Simulation summary

| formula | space group | system | theory | remark | result | observed |
|---|---|---|---|---|---|---|
| Li2OsCl6 | R-3 | - | rVV10 | - | elastic modulus C13 9.48 GPa; elastic modulus C33 30.44 GPa; elastic modulus C44 6.76 GPa; maximum spin magnetic moment on a single atom 1.270 μB; Hill-averaged Poisson ratio 0.274 | - |
| monoclinic O4Sc3Y5 | C2 | - | PBEsol | - | E_f -1.98 eV atom⁻¹ | - |
| monoclinic ordered CuBS1.5Se0.5 | C2 | -2% biaxial strain parallel to (001) | DD-RSH-CAM | - | calculated smallest direct gap 2.819 eV | - |
| monoclinic Cl2Se2Th | C2/m | +3% biaxial strain parallel to (001) | r2SCAN+D3(BJ) | - | lowest q = 0 optical phonon frequency ν_opt (minus sign if imaginary) 28.34 cm^-1 | - |
| rhombohedral Hg2PbS4Zn | R3m | - | r2SCAN | - | E_f -0.43 eV atom⁻¹ | - |
| 8H-carborundum | - | uniaxial strain ε = -1.5% along [1-100] | HSE06+BSE | - | n(589 nm) with excitonic effects 2.718 | unstrained SiC (phase not stated): refractive index = 2.55 |
| beta′-molybdic oxide | P21/c | - | r2SCAN | - | calculated smallest direct gap 1.953 eV | MoO3 (orthorhombic alpha-MoO3, Pnma): smallest direct gap = 3.2 eV (nanostructure, diffuse reflectance spectroscopy) |
| hexagonal N3TiZr2 | P63/mmc | - | HSE12+SOC | - | calculated band gap 0.00 eV | - |
| monoclinic C2MoSc2 | C2/c | - | r2SCAN | - | density 4.962 g/cm^3; average nearest-neighbour interatomic distance 2.127 Å; cell parameter a 5.475 Å; lattice parameter b 9.780 Å; cell parameter along the c axis 5.489 Å; conventional-cell β 107.1 degrees | - |
| trigonal CNNb2Ta2 | P3m1 | ε_biax = +2% in the (0001) plane, all other strains zero | PBEsol | - | DOS near E_F (about ±0.2 eV) 0.398 states/eV per atom; strain-induced change in total energy 19.66 meV per atom; mean biaxial stress (tension positive) 11.18 GPa | - |
| orthorhombic indium orthoarsenate (InAsO4) | Cmcm | - | AM05 | - | calculated band gap 1.51 eV | - |
| tetragonal ordered Sn0.5Si0.5S2 | I-4 | - | r2SCAN | - | elastic modulus C13 22.39 GPa; elastic modulus C33 39.49 GPa; elastic modulus C44 23.97 GPa; Hill-averaged Poisson ratio 0.236; speed of sound (longitudinal, polycrystalline) 3.664 km/s; aggregate shear-wave velocity V_S 2.153 km/s | - |
| CdHg2ZnTe4 | P-4m2 | -1% biaxial strain in the (110) plane | PBEsol+D3 | - | strain-induced change in total energy 0.940 meV per atom; mean biaxial stress (tension positive) -0.456 GPa | - |
| Zr2SSeTe2 | P3m1 | +1.6% uniaxial strain along [11-20], other dimensions held | optB88-vdW | - | calculated band gap 0.00 eV | - |
| tetragonal Cu2InNiSn8 | I4/mmm | - | MACE-MPA-0 (machine-learned potential) | - | shear modulus (VRH average) 6.88 GPa; Young's modulus E in the Hill approximation 19.88 GPa; elastic modulus C11 76.94 GPa; elastic modulus C12 54.54 GPa; elastic modulus C13 46.95 GPa; elastic modulus C33 85.59 GPa | - |
| cubic indium orthoniobate (InNbO4) | F-43m | - | r2SCAN+D3(BJ)-ATM | - | static k value 4.0 | - |
| rhombohedral copper indium selenide (CuInSe2) | R3m | - | HSE06 | - | calculated band gap 0.00 eV | CuInSe2 (phase not stated): band gap = 1.04 eV (bulk) |
| rhombohedral GeSbSe3 | R3m | - | LDA | without LO-TO splitting | highest-frequency Γ mode without LO–TO splitting 229 cm^-1 | - |
| Au2Ga2Se3Te | C2 | - | PBEsol | - | mean atomic volume 25.1 Å³/atom | - |
| β-cristobalite silicon(IV) oxide | I-42d | +3% shear deformation between [110] and [001] | HSE06 | - | average nearest-neighbour interatomic distance 1.609 Å; d_min(Si–first shell) 1.609 Å; maximum first-shell bond length around silicon 1.610 Å | - |
| V3Mo3Si2 | R32 | - | HSEsol | - | calculated band gap 0.00 eV | - |
| A15 AlV3 | - | uniaxial strain ε = +1.5% along [110] | r2SCAN | - | total magnetic moment per atom 0.00 μ_B/atom | - |
| CdBe4S2Se3 | Imm2 | +1.5% uniaxial strain along [010] | HSE06 | - | calculated smallest direct gap 3.161 eV | - |
| cubic MoScV4 | F-43m | in the ScMoCr4 lattice | r2SCAN | - | lowest q = 0 optical phonon frequency ν_opt (minus sign if imaginary) 120.1 cm^-1 | - |